Computed values

| Compound | Symmetry | System | Theory | Calculated bandgap [eV] | experimental value |
|---|---|---|---|---|---|
| CaMgNi4 | F-43m | - | HSE | 0.00 | - |
| CsRb$_{2}$Au$_{3}$Sb$_{2}$ | R$\bar{3}$m | - | DD-r2SCANH | 1.90 | - |
| Ca4Po3Te | Pm-3m | +3.6% biaxial strain in the (001) plane, other dimensions held | DFT-LDA | 1.41 | - |
| InAlAsSb | Pmm2 | - | HSE | 0.87 | - |
| Sc$_{3}$GaAlN$_{5}$ | I4mm | - | AM05 | 0.25 | - |
| MgZnSi$_{2}$Sb$_{3}$P | P1 | +0.8% [001] uniaxial strain | HSE | 1.28 | - |
| ZrSi2-type HfGe$_{2}$ | - | -4.5% (010) biaxial strain | DFT-LDA | 0.00 | unstrained HfGe2 (Cmcm): band gap = 0 eV (a metal, no gap) |
| SnSi2Ge3N8 | Pm | - | GGA-PBEsol | 2.18 | - |
| Mg$_{2}$AsP$_{7}$ | P1 | ε$_{biax}$ = +2% in the (001) plane, all other strains zero | PBEsol0+SOC | 1.72 | - |
| TaIrPdNi | I-4m2 | - | r2SCAN+rVV10 | 0.00 | - |
| ZrMo2CN2 | I4mm | - | HSE | 0.00 | - |
| HgZnTe$_{2}$ | P$\bar{4}$m2 | ε$_{biax}$ = +3% in the (001) plane, all other strains zero | r²SCAN | 0.30 | - |
| AlB2-type VB$_{2}$ | P6/mmm | shear strain of +1.5% between the [0001] and [1$\bar{1}$00] directions | PBEsol+DMFT | 0.00 | unstrained VB2 (P6/mmm): band gap = 0 eV (a metal, no gap) |
| ZnCd$_{3}$Hg$_{2}$Se$_{4}$Te$_{2}$ | Cm | - | HSE | 0.36 | - |
| Al$_{3}$InAs$_{4}$ | P$\bar{4}$3m | at p = 6 GPa | GLLB-SC | 2.53 | - |
| Au2ZnGeSe4 | I-42m | - | GGA-PBEsol | 0.00 | - |
| PbTiF$_{6}$ | Fm$\bar{3}$m | -1.5% [001] uniaxial strain | HISS | 5.89 | - |
| SrCaAg$_{2}$Au$_{2}$Si$_{4}$ | C222 | constrained to the SrCaAg$_{2}$Cu$_{2}$Si$_{4}$ lattice | HSE | 0.00 | - |
| Ta$_{5}$MoSi$_{2}$ | P$\bar{4}$m2 | - | HSE12s+SOC | 0.00 | - |
| Be$_{2}$ZnCdTe$_{4}$ | Pc | - | HSE | 2.75 | - |
| 1T-HfS$_{2}$ | P$\bar{3}$m1 | - | LC-ωPBE | 6.56 | band gap = 1.99 eV (1T, CdI2-type, 300 K, optical absorption) |
| BaGeN$_{2}$ | P4/nmm | - | HSE | 0.00 | - |
| Ba$_{2}$ZnSeO$_{6}$ | Fm$\bar{3}$m | ε$_{biax}$ = +2.4% in the (001) plane, all other strains zero | r2SCAN+D3(BJ) | 0.00 | - |
| GaIn2AlN4 | Cmmm | - | TASK | 1.84 | - |
| InGa$_{2}$Zn | Pmmm | - | TM | 0.00 | - |
| Au$_{3}$Ag$_{2}$In | P$\bar{6}$m2 | shear strain of +2.25% between the [11$\bar{2}$0] and [0001] directions | BEEF-vdW | 0.00 | - |
| Ga$_{3}$AlN$_{4}$ | Amm2 | uniaxial strain ∥ [001]: +3%, transverse dimensions constant | DD-PBE0 | 3.33 | Al0.25Ga0.75N (alloy, amorphous): optical gap = 4.1 eV (film, from transmission cutoff near 300 nm, UV-visible transmission) |
| Ag$_{3}$NbSeTe$_{3}$ | R3m | - | HSE | 1.63 | - |
| ZrAuGe$_{2}$ | P4/mmm | - | TM | 0.00 | - |
| SrRuRhAs$_{2}$ | I$\bar{4}$m2 | - | WC | 0.00 | - |
| AsSeBr | P2$_{1}$/m | constrained to the AsSeCl lattice | TASK | 1.50 | - |
| pyrite-type RuS$_{2}$ | Pa$\bar{3}$ | - | HSE | 1.77 | band gap = 1.4 eV (laurite, approximate value) |